According to DFT (LDA), W$_{2}$VMoS$_{2}$Te$_{5}$Se [P1] has a density of electronic states g(E) within roughly 0.4 eV on either side of the Fermi level of 0.441 states/eV per atom.
According to r2SCAN+D3(BJ), lead at the antimony position (PbSb) (site 3 of 4) in Sb$_{2}$S$_{3}$ [P-1] (site fraction 1/16) has a doped-site bond distance d$_{avg}$, averaged over the 3 nearest neighbours of 2.864 Å.
According to DFT-PBEsol, La$_{2}$PbSnO$_{6}$ [R3] has a heat of formation of -2.47 eV/atom.
At the DFT-PBEsol level, the (110) surface of Ni$_{3}$Fe [P4/mmm] (5.2 Å thick) shows a work function φ of 4.91 eV.
At the MS-PBEl level, Nb4MoCN4 [P3m1, trigonal] shows a density of electronic states g(E) within roughly 0.4 eV on either side of the Fermi level of 0.177 states/eV per atom.
At the PET-OMat-S (machine-learned potential) level, the (100) surface of EuHfS$_{3}$ [Pnma] (14.1 Å thick) shows a specific surface energy of 0.57 J/m^2.
According to DFT-r2SCAN, Fe$_{2}$Co$_{5}$Ni$_{4}$Pd [C2/m] has a calculated bandgap energy of 0.00 eV.
At the MS0 level, the (100) face of orthorhombic SrCrMn2F8 (strontium chromium manganese fluoride) [Cmmm, orthorhombic] (10.5 Å film) (remark: not the ground state) shows a largest local magnetic moment (spin contribution) of 4.647 μB.
According to DFT-r2SCAN, the (100) surface of Zr$_{2}$WGe$_{2}$ [P4/mbm] (6.8 Å thick) has a work function φ of 3.97 eV.
At the vdW-DF2 level, the (110) surface of Hf$_{5}$NbRh$_{4}$ [P4/mmm] (7.0 Å thick) (remark: doubtful: it includes the strain energy of another functional's geometry) shows a specific surface energy of 1.45 J/m^2.
At the DFT-HSE06 level, the neutral arsenic vacancy (VAs) (6-fold site) in CaRh$_{6}$As$_{4}$ [P-6m2] (cell size N$_{atoms}$ = 33) shows a density of electronic states g(E) within roughly 0.4 eV on either side of the Fermi level of 0.322 states/eV per atom.
According to DFT-PBEsol, zinc at the aluminum position (ZnAl) (next to 6 Al and 8 Cu) in CoCu$_{3}$Al$_{4}$ [P4/mmm] (site fraction 1/16) has a density of electronic states g(E) within roughly 0.4 eV on either side of the Fermi level of 0.297 states/eV per atom, a spin polarisation in the vicinity of the Fermi level of -5.95 %, a total spin moment m$_{s}$ of the cell of 1.736 μB and a largest local magnetic moment (spin contribution) of 0.476 μB.
According to DFT-PBEsol, Ti$_{4}$MoNi [P4/mmm] has a volume of 14.9 Å^3/atom.
According to rVV10, a nanosheet of CoC$_{4}$N$_{2}$H$_{4}$Cl$_{2}$ [Cmmm] (thickness of 2 layers) (remark: doubtful) has an electron affinity (EA) of 4.31 eV.
At the DFT (LDA) level, the (001) surface of Ir$_{4}$Rh$_{3}$ [I4/mmm] (13.3 Å thick) shows a calculated bandgap energy of 0.00 eV.
At the DFT (LDA) level, L12 Pt$_{3}$Pb shows a volume of 16.7 Å^3/atom. Experiment gives it a volume of 16.71 Å³/atom (diffraction).